DFT results

When TiTaNb2Ru4 (space group Amm2, #38) is calculated with PBEsol, the DOS near EF (about ±0.2 eV) is 0.933 states/eV per atom. When PtCo3Si4 (space group P4mm, #99) is calculated with PBE, the DOS near EF (about ±0.2 eV) is 0.799 states/eV per atom, the spin polarization ratio near the Fermi energy is -48.52 % and the largest on-site spin moment is 0.656 μB. When VMoSeTe3 (space group P3m1, #156) is calculated with rev-vdW-DF2 (remark: doubtful), the DOS near EF (about ±0.2 eV) is 0.280 states/eV per atom and the spin polarization ratio near the Fermi energy is -16.24 %. When WN (tungsten mononitride) (space group Fm-3m, #225) is calculated with revPBE, the DOS near EF (about ±0.2 eV) is 0.612 states/eV per atom. We ran r²SCAN+rVV10 on MoReS4 (space group P-6m2) (on the lattice of MoReSe4) and found that its DOS near EF (about ±0.2 eV) is 0.423 states/eV per atom. When AlB3N3P (space group P3m1, #156) (pressurized to 1 GPa) is calculated with PBE, the DOS near EF (about ±0.2 eV) is 0.091 states/eV per atom. When CoAg (space group P-6m2, #187) (under uniaxial strain of -2.4% in the [1-100] direction) is calculated with PBE, the DOS near EF (about ±0.2 eV) is 1.037 states/eV per atom, the mean magnitude of the group velocity on the Fermi surface is 3.231 10⁵ m/s, the spin polarization ratio near the Fermi energy is -71.84 % and the largest on-site spin moment is 1.810 μB. We ran BLYP on IrPtGeSi (space group Pm, #6) (biaxial ε∥ = +3%, (001) plane) and found that its DOS near EF (about ±0.2 eV) is 0.198 states/eV per atom. When PtCoOSe (space group R3m, #160) (under uniaxial strain of +3% in the [11-20] direction) is calculated with PBE (remark: doubtful), the DOS near EF (about ±0.2 eV) is 0.455 states/eV per atom. We ran PBEsol on ordered Ta0.5Nb0.5Co3 (space group P-6m2, #187) (under uniaxial strain of +2.4% in the [1-100] direction) and found that its DOS near EF (about ±0.2 eV) is 0.980 states/eV per atom, its E_strained − E_unstrained is 6.821 meV atom⁻¹ and its longitudinal stress in uniaxial tension (+) or compression (−) is 7.766 GPa. We ran PBE+D3(BJ) on ScTaSb2Cl2 (space group P2/m, #10) (pressurized to 4 GPa) and found that its DOS near EF (about ±0.2 eV) is 0.492 states/eV per atom. When TiW (space group Cmmm) (+3% uniaxial strain along [010]) is calculated with WC, the DOS near EF (about ±0.2 eV) is 1.287 states/eV per atom and the mean magnitude of the group velocity on the Fermi surface is 4.244 10⁵ m/s. When TiTaSi2 (space group P-6m2) (-1.2% biaxial strain in the (010) plane) is calculated with PBEsol, the DOS near EF (about ±0.2 eV) is 0.480 states/eV per atom and the mean magnitude of the group velocity on the Fermi surface is 5.824 10⁵ m/s. When Co2NiCu (space group Pmm2) (-1.2% biaxial strain in the (001) plane) is calculated with r2SCAN, the DOS near EF (about ±0.2 eV) is 0.838 states/eV per atom, the mean magnitude of the group velocity on the Fermi surface is 3.225 10⁵ m/s, the spin polarization ratio near the Fermi energy is -67.36 %, the largest on-site spin moment is 1.908 μB, the E_strained − E_unstrained is 3.539 meV atom⁻¹ and the mean in-plane stress σ∥ (positive = tensile) is -4.296 GPa. When NiPt (space group Pm-3m, #221) (at the lattice parameters of NiAl) is calculated with revPBE, the DOS near EF (about ±0.2 eV) is 1.573 states/eV per atom, the mean magnitude of the group velocity on the Fermi surface is 3.348 10⁵ m/s and the largest on-site spin moment is 0.000 μB. As measured, unstrained Ni0.5Pt0.5 (alloy, Fm-3m) has an ordered moment of 0.28 μB (for Ni, magnetic diffuse neutron scattering). We ran PBEsol on La2FeAlO6 (space group R-3, #148) (biaxial ε∥ = -1.5%, (0001) plane) (remark: doubtful) and found that its DOS near EF (about ±0.2 eV) is 0.476 states/eV per atom, its spin polarization ratio near the Fermi energy is -100 %, its largest on-site spin moment is 0.874 μB and its E_strained − E_unstrained is 5.725 meV atom⁻¹. When WSiGe2 (space group P-4m2, #115) is calculated with r2SCAN, the DOS near EF (about ±0.2 eV) is 0.943 states/eV per atom and the mean magnitude of the group velocity on the Fermi surface is 3.138 10⁵ m/s. When ZrGeSi (space group Fdd2) is calculated with PBE, the DOS near EF (about ±0.2 eV) is 0.344 states/eV per atom. We ran r2SCAN on α-Zr (space group P63/mmc) and found that its DOS near EF (about ±0.2 eV) is 0.847 states/eV per atom. When Pt2Pb7Sn (space group Cm) (-1% biaxial strain in the (001) plane) is calculated with PBEsol (remark: doubtful: the k-mesh, or the interpolation on it, may be too coarse), the DOS near EF (about ±0.2 eV) is 0.533 states/eV per atom. We ran PBE+SOC on TaTiAl2 (space group I4/mmm, #139) and found that its DOS near EF (about ±0.2 eV) is 0.645 states/eV per atom and its mean magnitude of the group velocity on the Fermi surface is 3.697 10⁵ m/s. When ordered Hf0.25Ti0.75Si (space group Pm, #6) (biaxial ε∥ = +2%, (001) plane) is calculated with r2SCAN, the DOS near EF (about ±0.2 eV) is 0.270 states/eV per atom. When AgBi3 (space group Cmmm) is calculated with PBEsol, the DOS near EF (about ±0.2 eV) is 0.525 states/eV per atom and the mean magnitude of the group velocity on the Fermi surface is 8.112 10⁵ m/s. When AgCd (space group P-6m2, #187) is calculated with PBEsol+SOC, the DOS near EF (about ±0.2 eV) is 0.317 states/eV per atom and the mean magnitude of the group velocity on the Fermi surface is 12.45 10⁵ m/s.